Computed values

HSE06 run on Ba2GdInSe5 in Cmc21, on the r2SCAN+rVV10 structure finished: calculated VBM–CBM gap = 2.0 eV [experiment: band gap = 2.24 eV (diffuse reflectance)]
r²SCAN+D4 run on Bi2O2Se in No. 139 finished: calculated VBM–CBM gap = 0.9 eV
LC-ωPBE run on RbCuZrSe3 in No. 63, cell and ions relaxed in r2SCAN+rVV10 finished: calculated VBM–CBM gap = 5.3 eV [experiment: band gap = 0.95 eV (diffuse reflectance)]
r²SCAN, corrected for spin-orbit coupling run on SbSBr in No. 62 finished: calculated VBM–CBM gap = 2.0 eV [experiment: band gap = 2.2 eV]
HSE06 run on CsYTe3O8 in No. 148, at the r2SCAN geometry finished: calculated VBM–CBM gap = 4.7 eV
r²SCAN+rVV10 run on Bi2ZnB2O7 in Pba2 finished: calculated VBM–CBM gap = 2.9 eV [experiment: Bi2ZnB2O7 (phase not stated): band gap = 3.03 eV]
vdW-DF3-opt2 run on gamma-Si3N4 in Fd-3m finished: calculated VBM–CBM gap = 3.4 eV [experiment: band gap = 4.8 eV (c (cubic))]
G₀W₀@r²SCAN run on calcite-type GaBO3, at the r2SCAN geometry finished: calculated VBM–CBM gap = 7.3 eV
vdW-DF-cx run on tetragonal BiOBr in P4/nmm finished: calculated VBM–CBM gap = 2.1 eV [experiment: band gap = 2.7 eV (matlockite, approximate value)]
r²SCAN0 run on BaSn2S5 in No. 56, cell and ions relaxed in r2SCAN+rVV10 finished: calculated VBM–CBM gap = 3.4 eV [experiment: BaSn2S5 (orthorhombic): band gap = 2.35 eV (single crystal, approximate value)]
PBE run on EuVO4 in I41/amd finished: calculated VBM–CBM gap = 0.0 eV
r²SCAN0 run on Ba(IO3)2·H2O in C2/c finished: calculated VBM–CBM gap = 6.4 eV
G₀W₀@r²SCAN run on B4C in Cm, on the r2SCAN structure finished: calculated VBM–CBM gap = 4.1 eV [experiment: B4C (R-3m): band gap = 2.09 eV (boron carbide, exact stoichiometry not stated; later revised value)]
an optimally tuned hybrid with spin-orbit coupling run on weissbergite (TlSbS2), cell and ions relaxed in r2SCAN+rVV10 finished: calculated VBM–CBM gap = 1.9 eV [experiment: band gap = 1.42 eV (thermal gap, conductivity vs temperature)]
HSEsol run on NaBa4Sb3O12 in Im-3m finished: calculated VBM–CBM gap = 3.9 eV
HSE06 run on rocksalt VO in No. 225, DFT+U geometry obtained with the r2SCAN functional finished: calculated VBM–CBM gap = 3.2 eV